Compound	Symmetry	Theory	Result	experiment
Ba2Hf7O16	R-3	r²SCAN	highest zone-centre vibrational wavenumber excluding the longitudinal-optical (LO) shift 772 cm⁻¹; position of the strongest Raman peak between 120 and 400 cm⁻¹ 303 cm⁻¹; dS/dΩ of the strongest Raman line within 120–400 cm⁻¹ 89.9 10⁻⁹ per cm and steradian; peak area of the strongest Raman mode in the 120–400 cm⁻¹ region normalized to the area of the entire spectrum 23 %; total Raman scattering efficiency in the 120–400 cm⁻¹ range (excluding LO modes) 269.2 10⁻⁹ per cm and steradian	-
monoclinic TiMgDy<sub>2</sub>O<sub>6</sub>	P2<sub>1</sub>/c, monoclinic	r²SCAN	highest zone-centre vibrational wavenumber excluding the longitudinal-optical (LO) shift 703 cm⁻¹; position of the strongest Raman peak between 700 and 1400 cm⁻¹ 703 cm⁻¹; dS/dΩ of the strongest Raman line within 700–1400 cm⁻¹ 124.9 10⁻⁹ per cm and steradian; peak area of the strongest Raman mode in the 700–1400 cm⁻¹ region normalized to the area of the entire spectrum 24 %; total Raman scattering efficiency in the 700–1400 cm⁻¹ range (excluding LO modes) 124.9 10⁻⁹ per cm and steradian	-
natroxalate (sodium oxalate)	-	r2SCAN+rVV10	highest zone-centre vibrational wavenumber excluding the longitudinal-optical (LO) shift 1659 cm⁻¹; dS/dΩ of the strongest Raman line within 120–400 cm⁻¹ 22.1 10⁻⁹ per cm and steradian; peak area of the strongest Raman mode in the 120–400 cm⁻¹ region normalized to the area of the entire spectrum 13 %; total Raman scattering efficiency in the 120–400 cm⁻¹ range (excluding LO modes) 61.8 10⁻⁹ per cm and steradian	highest zone-centre phonon = 1643 cm⁻¹ (Raman microprobe)
foordite tin niobate	-	r²SCAN	highest zone-centre vibrational wavenumber excluding the longitudinal-optical (LO) shift 893 cm⁻¹; relative contribution of the most intense infrared peak in the range 770–1250 cm⁻¹ to the total intensity of the whole spectrum 2 %; I<sub>IR</sub> of the most intense line in the range 770–1250 cm⁻¹ 337 km/mol per formula unit; total IR intensity per unit volume between 770 and 1250 cm⁻¹ 2.87 km/mol per Å³; wavenumber of the most intense infrared band in the 770–1250 cm⁻¹ region 860 cm⁻¹	-
orthorhombic CaF<sub>2</sub> (calcium fluoride)	Pnma, orthorhombic	rev-vdW-DF2	highest zone-centre vibrational wavenumber excluding the longitudinal-optical (LO) shift 417 cm⁻¹	CaF2 (fluorite, Fm-3m): highest zone-centre phonon = 320 cm⁻¹ (Raman spectroscopy)
orthorhombic SnPd<sub>2</sub>Y	Pnma, orthorhombic	r²SCAN	highest zone-centre vibrational wavenumber excluding the longitudinal-optical (LO) shift 230 cm⁻¹; lowest optic-mode frequency ω<sub>opt</sub>,min -28 cm⁻¹	-
trigonal IrFeSrO<sub>6</sub>	P312, trigonal	r²SCAN	highest zone-centre vibrational wavenumber excluding the longitudinal-optical (LO) shift 687 cm⁻¹; fraction of the total IR intensity in the strongest line 48 %; IR intensity of the strongest mode 5021 km/mol per formula unit; total integrated infrared absorption intensity per unit volume 89.10 km/mol per Å³; wavenumber of the most intense infrared absorption band 502 cm⁻¹	-
calcium metagermanate wollastonite	-	r²SCAN	highest zone-centre vibrational wavenumber excluding the longitudinal-optical (LO) shift 943 cm⁻¹; relative contribution of the most intense infrared peak in the range 770–1250 cm⁻¹ to the total intensity of the whole spectrum 15 %; I<sub>IR</sub> of the most intense line in the range 770–1250 cm⁻¹ 430 km/mol per formula unit; total IR intensity per unit volume between 770 and 1250 cm⁻¹ 13.87 km/mol per Å³; wavenumber of the most intense infrared band in the 770–1250 cm⁻¹ region 771 cm⁻¹	-
zircon-type ScVO4	I41/amd	r²SCAN	highest zone-centre vibrational wavenumber excluding the longitudinal-optical (LO) shift 938 cm⁻¹; position of the strongest Raman peak between 120 and 400 cm⁻¹ 350 cm⁻¹; dS/dΩ of the strongest Raman line within 120–400 cm⁻¹ 485.5 10⁻⁹ per cm and steradian; peak area of the strongest Raman mode in the 120–400 cm⁻¹ region normalized to the area of the entire spectrum 24 %; total Raman scattering efficiency in the 120–400 cm⁻¹ range (excluding LO modes) 1044.8 10⁻⁹ per cm and steradian	highest zone-centre phonon = 914.2 cm⁻¹ (powder, Raman)
BaBPO5	P3221	r²SCAN	highest zone-centre vibrational wavenumber excluding the longitudinal-optical (LO) shift 1196 cm⁻¹; position of the strongest Raman peak between 120 and 400 cm⁻¹ 260 cm⁻¹; dS/dΩ of the strongest Raman line within 120–400 cm⁻¹ 10.4 10⁻⁹ per cm and steradian; peak area of the strongest Raman mode in the 120–400 cm⁻¹ region normalized to the area of the entire spectrum 8 %; total Raman scattering efficiency in the 120–400 cm⁻¹ range (excluding LO modes) 28.3 10⁻⁹ per cm and steradian	-
orthorhombic AlVB	Cmcm, orthorhombic	r²SCAN	highest zone-centre vibrational wavenumber excluding the longitudinal-optical (LO) shift 850 cm⁻¹; lowest optic-mode frequency ω<sub>opt</sub>,min 244 cm⁻¹; root-mean-square vibrational frequency 425 cm⁻¹	-
cubic Be<sub>13</sub>Mg	Fm-3c, cubic	r²SCAN	highest zone-centre vibrational wavenumber excluding the longitudinal-optical (LO) shift 745 cm⁻¹; lowest optic-mode frequency ω<sub>opt</sub>,min 164 cm⁻¹; root-mean-square vibrational frequency 517 cm⁻¹	-